DFT results

Within LDA, B6NP5 (Pmm2) is found to have a hole mass (harmonic mean over directions) of 0.297 m_e.
V2MoO8 (C2/m) was studied in HSE06, where its volume equals 12.3 Å³/atom. When V2MoO8 (Cmm2) is measured, the volume is 13.18 Å³/atom (diffraction).
Within PBEsol, ScFe2Ga4 (I4/mmm) (at 2 GPa) is found to have a change in volume of -1.504 %.
Within mBEEF, Cu3Ti2Ta2 (P3m1) (remark: doubtful: it includes the strain energy of another functional's geometry) is found to have a formation energy of -0.02 eV/atom.